{"compound": "Ti3V3MoCo", "space_group": "Fmm2", "method": "r²SCAN+rVV10", "mean atomic volume [A^3/atom]": 14.2}
{"compound": "CrPt6Tl", "space_group": "P4/mmm, tetragonal", "method": "revTPSS", "mean atomic volume [A^3/atom]": 15.4}
{"compound": "GeLiP", "space_group": "P63mc, hexagonal", "method": "PBEsol", "mean atomic volume [A^3/atom]": 18.3}
{"compound": "STeTi", "space_group": "P3m1, trigonal", "method": "rev-vdW-DF2", "mean atomic volume [A^3/atom]": 23.1}
{"compound": "Al2OY6", "space_group": "Fm-3m, cubic", "method": "PBEsol", "mean atomic volume [A^3/atom]": 23.5}
{"compound": "Ta3Zr2Fe2", "space_group": "C2/m", "system": "+1.2% biaxial strain in the (001) plane", "method": "PBEsol", "mean atomic volume [A^3/atom]": 17.1}
{"compound": "FeGaRhZr", "space_group": "F-43m, cubic", "method": "MACE-MPA-0 (machine-learned potential)", "mean atomic volume [A^3/atom]": 15.1}
{"compound": "Hf2O8TiV", "space_group": "Pmm2, orthorhombic", "method": "SevenNet-l3i5 (machine-learned potential)", "mean atomic volume [A^3/atom]": 12.9}
{"compound": "ScBi3Sb2Te9", "space_group": "P3m1", "system": "+1% uniaxial strain along [11-20]", "method": "HSE06+D3", "mean atomic volume [A^3/atom]": 33.1}
{"compound": "AuCs2H5", "space_group": "I4mm, tetragonal", "system": "-2% (001) biaxial strain", "method": "optB88-vdW", "mean atomic volume [A^3/atom]": 21.8}
{"compound": "AlGa4P5", "space_group": "I-4m2, tetragonal", "system": "P = 4.5 GPa", "method": "r2SCAN", "mean atomic volume [A^3/atom]": 19.4}
{"compound": "MgMn3Te4", "space_group": "P-43m", "method": "PET-OMat-S (machine-learned potential)", "remark": "not the ground state", "mean atomic volume [A^3/atom]": 32.9}
{"compound": "C7H3F2N", "space_group": "P21/m, monoclinic", "system": "P = 4 GPa", "method": "PET-OMAD-S+D3(BJ) (machine-learned potential)", "mean atomic volume [A^3/atom]": 9.2, "experiment": "C7H3F2N (P21/m) at ambient pressure: volume = 11.80 Å³/atom (172 K, diffraction)"}
{"compound": "Ge4Si7Sn", "space_group": "P3m1, trigonal", "method": "PBEsol", "mean atomic volume [A^3/atom]": 22.0}
{"compound": "WC-type tantalum nitride", "system": "-1.2% (10-10) biaxial strain", "method": "r2SCAN", "mean atomic volume [A^3/atom]": 10.6, "experiment": "unstrained TaN (P-6m2): volume = 10.78 Å³/atom (diffraction)"}
{"compound": "InOSc2", "space_group": "R-3m, rhombohedral", "method": "MACE-MPA-0 (machine-learned potential)", "mean atomic volume [A^3/atom]": 17.1}
{"compound": "Fe2PtNiN", "space_group": "P4/mmm", "system": "at 10 GPa", "method": "MACE-MPA-0 (machine-learned potential)", "mean atomic volume [A^3/atom]": 10.6}
{"compound": "scandium oxide (Sc2O3)", "space_group": "Pbca, orthorhombic", "method": "r2SCAN", "mean atomic volume [A^3/atom]": 11.5, "experiment": "Sc2O3 (Ia-3): volume = 11.89 Å³/atom (296 K, diffraction)"}
{"compound": "Co2MnSn", "space_group": "Fm-3m, cubic", "system": "uniaxially strained by +1% along [110]", "method": "PBEsol", "mean atomic volume [A^3/atom]": 12.9, "experiment": "unstrained Co2MnSn (Fm-3m): volume = 13.57 Å³/atom (diffraction)"}
{"compound": "GePb4Se4Te", "space_group": "R3m, rhombohedral", "method": "PET-OMAD-S (machine-learned potential)", "mean atomic volume [A^3/atom]": 27.9}
{"compound": "Hg3Pb2Te5", "space_group": "I-4m2, tetragonal", "method": "LDA", "mean atomic volume [A^3/atom]": 38.0}
{"compound": "V5Ir", "space_group": "Cmmm", "method": "r2SCAN", "mean atomic volume [A^3/atom]": 13.3}
{"compound": "Sc4InAl2N7", "space_group": "R-3m", "method": "SevenNet-0+D3(BJ) (machine-learned potential)", "mean atomic volume [A^3/atom]": 10.5}
{"compound": "Bi2O6Pb", "space_group": "P-31m, trigonal", "method": "PBEsol", "mean atomic volume [A^3/atom]": 15.9}
{"compound": "Hf2IrGa3", "space_group": "R-3m", "method": "PBEsol", "mean atomic volume [A^3/atom]": 16.1}
{"compound": "GaGe2LiRh4", "space_group": "P4/mmm, tetragonal", "method": "PBEsol", "mean atomic volume [A^3/atom]": 13.2}
{"compound": "TiReTe4", "space_group": "Pmmn", "method": "r²SCAN+rVV10", "mean atomic volume [A^3/atom]": 26.1}
{"compound": "ErMgNi4", "space_group": "F-43m, cubic", "method": "PBEsol", "mean atomic volume [A^3/atom]": 13.6}
{"compound": "Mg2O6SnZr", "space_group": "R3, rhombohedral", "method": "HSE06", "mean atomic volume [A^3/atom]": 11.3}
{"compound": "Gd2InPd6", "space_group": "P-3m1, trigonal", "system": "uniaxially strained by -0.75% along [0001]", "method": "PBEsol", "mean atomic volume [A^3/atom]": 18.5}
{"compound": "GaAl5As6", "space_group": "Pmm2", "system": "at 0.5 GPa", "method": "GFN1-xTB (tight binding)", "mean atomic volume [A^3/atom]": 21.9}
{"compound": "SmSF", "space_group": "P4/nmm", "method": "PBEsol", "mean atomic volume [A^3/atom]": 16.9, "experiment": "volume = 17.29 Å³/atom (diffraction)"}